DFT results

compound, symmetry, case, method, remark, result, measured
WMo3N4, P-6m2, -, DFT (PBE), doubtful: it includes the strain energy of another functional's geometry, ΔHf -0.39 eV atom⁻¹, -
V, Im-3m, -, DFT (PBE), -, average DOS within approximately ±0.4 eV of the Fermi level 1.633 states/eV per atom; isotropically averaged Drude plasma energy 8.070 eV; direction-averaged ρλ 3.500 10⁻¹⁶ Ω m², plasma energy = 5.2 eV
m-HfO2, -, "Cu-on-Hf substitution, 1 in 8", DFT (PBE), -, total magnetization of the cell 1 μ_B; largest single-site spin moment (m_max) 0.370 μ_B, -
ScBSO2, Cc, -, DFT (PBE), doubtful, reciprocal of the direction-averaged inverse hole effective mass 1.892 m0, -
In2SeS, Pmn2_1, "N-on-S substitution, 25% N", DFT (r2SCAN), "doubtful: the k-points may have missed a band edge, or a crossing of bands", calculated maximum gap around the Fermi energy 0.713 eV, -
CsKS, F-43m, "(110) facet, 13.7 Å film", DFT (PBEsol), -, calculated minimum direct band gap 1.871 eV, -
WMoN2, P3m1, -, SevenNet-l3i5 (machine-learned potential), -, elastic tensor component C44 25.70 GPa; ν_VRH 0.406, -
HfGe2Si3N8, Pm, -, r²SCAN+D3(BJ), doubtful: it includes the strain energy of another functional's geometry, ΔHf -0.90 eV atom⁻¹, -
Cd3AgZn4, Im-3m, -, DFT (PBEsol), -, calculated Eg 0.00 eV, -
Ra, -, "slab cut parallel to the (110) plane, about 11 Å thick, with Mo for the outermost Ra", rev-vdW-DF2, -, calculated Eg 0.00 eV, -
WSSe, -, "Bi-on-Se substitution in a sheet, 14.3% Bi", DFT (r2SCAN), doubtful, WF 4.78 eV, -
InGaSe2, P-3m1, "two-dimensional (2D) nanosheet, 1 layer", PBE+D3(BJ), -, average nearest-neighbor distance 2.572 Å; distance between the outermost atomic planes 5.126 Å; cell parameter a 3.892 Å, -
TiN, P-6m2, -, DFT (PBEsol), -, magnetization M 0.21 Bohr magnetons per atom, -
BeSnAs2, R3m, -, MACE-MPA-0+D3(BJ) (machine-learned potential), -, lowest optical phonon frequency at Γ (imaginary shown as negative) 66.17 cm^-1, -
body-centered cubic Mo, -, "(001) facet, 11.0 Å film", PW91, -, average DOS within approximately ±0.2 eV of the Fermi level 0.966 states/eV per atom, -
SnGeSi4, P-1, -, GFN1-xTB (tight binding), -, highest Gamma-point phonon wavenumber of the calculated cell 470.4 cm^-1; mixing energy relative to GeSi2 and SnSi2 in the C2/m structure -63.57 meV atom⁻¹, -
PtNiSi2, Pmn2_1, "(100) facet, 7.0 Å film", DFT (PBEsol), -, average nearest-neighbor distance 2.302 Å; slab thickness between the outermost nuclei 5.276 Å; min. internuclear distance 2.228 Å, -
GeSi2O6, C2, "Al-on-Ge substitution, 1 in 4", DFT (PBE), -, calculated maximum gap around the Fermi energy 4.445 eV; calculated energy separation between the highest filled and lowest empty states 0.000 eV, -
LaNdO3, P3m1, -, DFT-LDA, -, magnetization M 0.60 Bohr magnetons per atom, -
6R-CaSi2, -, -, DFT (r2SCAN), -, cell parameter a 3.870 Å; lattice parameter c 30.33 Å, "a = 3.88, c = 30.4 Å (C12 (CaSi2 type), hexagonal axes)"
BaCdPF, P4/nmm, "(100) facet, 10.9 Å film", DFT (r2SCAN), -, average nearest-neighbor distance 2.590 Å; slab thickness between the outermost nuclei 8.814 Å; min. internuclear distance 2.489 Å, -
MgZn2O3, R3, -, HSE06@PBE, -, calculated maximum gap around the Fermi energy 3.319 eV; calculated energy separation between the highest filled and lowest empty states 3.319 eV, "MgZn2O3 (alloy, P63mc): band gap = 3.99 eV (film, optical transmission)"
rock-salt InN, Fm-3m, "(110) surface, 11.5 Å film", DFT (PBEsol), -, average DOS within approximately ±0.2 eV of the Fermi level 0.171 states/eV per atom, -
TaNbO5, P2_1/m, "(010) facet, 7.7 Å film", DFT (PBE), -, calculated minimum direct band gap 2.858 eV, -
Nb2CN, R-3m, "neutral N vacancy, 28-atom cell, from the pure elements", PET-OMAD-S (machine-learned potential), -, defect formation energy 1.59 eV, -
NaLiGa2Te4, I-4, "(100) facet, 13.5 Å film", DFT (PBEsol), -, average nearest-neighbor distance 2.654 Å; slab thickness between the outermost nuclei 13.71 Å; min. internuclear distance 2.516 Å, -
WSeTe, P-3m1, "two-dimensional (2D) nanosheet, 4 layers", HSE06@PBE, -, calculated minimum direct band gap 1.968 eV, -
Sc2BiO4Br, -, "slab cut parallel to the (101) plane, about 7 Å thick (on the ordered crystal's own axes), with Se for the outermost O", HSEsol, -, electron affinity 3.42 eV, -
GaAlSb2, P-4m2, "(100) surface, 6.5 Å film", PBE+D3, doubtful: it includes the strain energy of another functional's geometry, surface formation energy 0.69 J/m2, -
Al2Cu, P-3m1, "(10-10) facet, 9.8 Å film", DFT (PBEsol), -, surface formation energy 1.23 J/m2, -
Hf4Se3Te5, P3m1, "Sb-on-Te substitution (site 1 of 5), 1 in 15", MACE-MPA-0 (machine-learned potential), doubtful: it includes the strain energy of another functional's geometry, substitution energy E_sub 1.49 eV, -
ZrMo2O8, P-3m1, -, SevenNet-0+D3(BJ) (machine-learned potential), -, average volume per atom 16.1 Å³ per atom, ZrMo2O8 (C2/c): volume = 13.00 Å³/atom (diffraction)